DFT results

crystal & space group & system & functional & remark & cell volume per atom [Å³/atom] & experiment \\
\hline
Pb3WO6 & Fm-3m & at 6 GPa & LDA & - & 15 & - \\
Pt-Ir-Cu-Al compound PtIrCu$_2$Al$_2$ & Fmm2 & - & LDA & - & 14 & - \\
Co-Pt-Cu compound CoPtCu$_5$ & R3m & +2.4% biaxial strain parallel to (0001) & PBEsol & - & 12 & - \\
tantalum niobium nitride TaNbN & Cm & -1.5% biaxial strain parallel to (001) & PBEsol & - & 13 & - \\
lanthanum yttrium silver oxide LaY$_3$Ag$_4$O$_4$ & I4mm & - & r2SCAN & - & 19 & - \\
Ba$_4$SbO$_6$ & R-3c & - & PBEsol & - & 18 & - \\
Pd-Ag compound PdAg & Pmmn & - & rev-vdW-DF2 & - & 16 & - \\
calcium palladium gallium germanide CaPdGaGe & R3m & - & PBEsol & - & 20 & - \\
CaCrBr6 & R-3 & - & LDA & - & 26 & - \\
lead mercury telluride Pb$_3$HgTe$_4$ & P4/mmm & 8 GPa & vdW-DF-cx & - & 29 & - \\
CS$_2$ & P4$_2$/mnm & +0.75% biaxial strain parallel to (001) & PET-OMAD-S+D3(BJ) (machine-learned potential) & doubtful: it relaxed to a cell whose proportions differ from the given one's by over 8% & 24 & - \\
TiMoSi6C8 & R3m & at 10 GPa & r2SCAN & - & 11 & - \\
silver iodide AgI$_3$ & R-3m & - & LAK & - & 42 & - \\
Ca-Au-Cd compound CaAuCd$_3$ & I4mm & - & HSE06 & - & 25 & - \\
yttrium zirconium oxide Y$_3$ZrO & Pm-3m & - & LAK & - & 24 & - \\
titanium hafnium molybdenum carbide Ti$_2$HfMoC$_4$ & C2/m & +1.5% biaxial strain parallel to (001) & r2SCAN & - & 11 & - \\
Mg2V2O7 & P-1 & -3% biaxial strain in the (001) plane & r2SCAN & - & 12 & unstrained Mg2V2O7 (P-1): volume 12.13 Å³/atom (diffraction) \\
GeCN$_2$ & P6$_3$/mmc & - & PBEsol & - & 13 & - \\
Rh-Pt-In-Sn compound Rh$_2$Pt$_4$In$_7$Sn & Pm & - & PBEsol & - & 21 & - \\
Hg$_2$GeS$_4$ & I-42m & - & PBEsol & - & 25 & - \\
Au-Cu-Bi compound Au$_5$Cu$_4$Bi & P3m1 & - & PBEsol & - & 17 & - \\
NaLaNiCuAs2 & P-6m2 & +1.6% biaxial strain in the (0001) plane & r2SCAN & - & 21 & - \\
Ni-Pd-Au-In compound Ni$_2$Pd$_2$Au$_3$In$_2$ & P-1 & ordered P-1 structure with 43% unlike-atom pairs & r2SCAN & - & 16 & - \\
Y-Pd-Al compound YPd$_2$Al & P6$_3$/mmc & -1% biaxial strain parallel to (0001) & r²SCAN+D3(BJ) & - & 18 & - \\
delafossite PdCoO$_2$ & - & uniaxially strained by -1% along [0001] & r2SCAN & - & 10 & - \\
Cr-Al compound Cr$_4$Al$_{11}$ & P-1 & - & MACE-MPA-0 (machine-learned potential) & - & 15 & - \\
L12 VPd$_3$ & - & uniaxially strained by +1.5% along [001] & TPSS & - & 15 & unstrained VPd3 (I4/mmm): volume 14.34 Å³/atom (diffraction) \\
Pb$_2$SiO$_4$ & Pnma & 2.5 GPa & PBEsol & - & 14 & Pb2SiO4 (C2) at ambient pressure: volume 16.01 Å³/atom (diffraction) \\
W-Ir-Ru compound W$_2$Ir$_3$Ru$_3$ & P-3m1 & - & MACE-MPA-0 (machine-learned potential) & - & 15 & - \\
Mn-Zn-Ga compound Mn$_2$ZnGa & P4/mmm & - & PET-OMat-S (machine-learned potential) & - & 14 & - \\
cesium lithium bromide CsLi$_2$Br$_3$ & P-4m2 & - & PBEsol & - & 29 & - \\
IrSbP & P2$_1$/c & +0.8% biaxial strain parallel to (001) & SevenNet-0 (machine-learned potential) & - & 19 & - \\